Q: What does B3LYP give for TiRuTe (F-43m) (on the lattice of TiFeTe)?
A: The calculated band gap E_g is 2.08 eV.

Task: estimate the HSE06 result for Cd2SiS4 (I-42m) (+3% [100] uniaxial strain).
Answer: calculated band gap E_g 3.11 eV

Task: estimate the M06-SX result for ordered HfS0.5Se1.5 (C2/m).
Answer: calculated band gap E_g 1.44 eV
As measured, HfS0.5Se1.5 (alloy, P-3m1) has a band gap of 1.35 eV (300 K, optical absorption edge).

Q: What does LDA (VWN) give for Sc2In2GaN5 (R-3m)?
A: The calculated band gap E_g is 1.54 eV.

Q: What does HSE06 give for ZrIrAl (P63/mmc)?
A: The calculated band gap E_g is 0.00 eV.

Task: estimate the TM result for Li4HF3 (Pm-3m) (strained +1.5% in shear between [110] and [001]).
Answer: calculated band gap E_g 7.26 eV

Task: estimate the HSE06 result for CsClF6 (R-3m).
Answer: calculated band gap E_g 4.64 eV

Q: What does MS0 give for BaSrAu2Si4P6 (Pm)?
A: The calculated band gap E_g is 1.15 eV.

Q: What does evGW0@r2SCAN give for Na2HgTe2 (I4/mmm)?
A: The calculated band gap E_g is 2.58 eV.

Q: What does r²SCAN give for In4BSb5 (Imm2) (+1% biaxial strain in the (001) plane, other dimensions held)?
A: The calculated band gap E_g is 0.00 eV.

Q: What does HSE06+D3(BJ) give for HfSnS4 (P2/m)?
A: The calculated band gap E_g is 0.68 eV.

Q: What does r²SCAN give for HfZrTa2Ge2 (I4mm) (+1% [110] uniaxial strain)?
A: The calculated band gap E_g is 0.00 eV.

Task: estimate the WC result for ScZrBi (P4/nmm).
Answer: calculated band gap E_g 0.00 eV

Q: What does HSE06 give for CaSrICl3 (R3m)?
A: The calculated band gap E_g is 5.43 eV.

Q: What does HSE06 give for ScInW2N6 (Pm) (-1% biaxial strain in the (100) plane)?
A: The calculated band gap E_g is 2.46 eV.

Q: What does WC give for rutile GeO2 (P4_2/mnm)?
A: The calculated band gap E_g is 1.42 eV.
In the lab, it shows a band gap of 4.68 eV (rutile).

Task: estimate the HSE06 result for BaMg2O3 (Immm).
Answer: calculated band gap E_g 4.73 eV

Task: estimate the HSEsol result for NbRuIrMo (Pmmm).
Answer: calculated band gap E_g 0.00 eV

Q: What does HSE06 give for V2PdN (R-3m)?
A: The calculated band gap E_g is 0.00 eV.

Task: estimate the HISS result for Na2TlGaSe6 (Cm).
Answer: calculated band gap E_g 1.11 eV

Task: estimate the r²SCAN result for TiMoN (P4/nmm).
Answer: calculated band gap E_g 0.00 eV

Q: What does DD-RSH-CAM give for Sr2P2O7 (C2/m)?
A: The calculated band gap E_g is 9.47 eV.

Task: estimate the HSE06 result for ScAuGe (F-43m) (+0.8% [111] uniaxial strain).
Answer: calculated band gap E_g 0.47 eV

Task: estimate the HSE06 result for TiTa2Nb3C3 (R3).
Answer: calculated band gap E_g 0.00 eV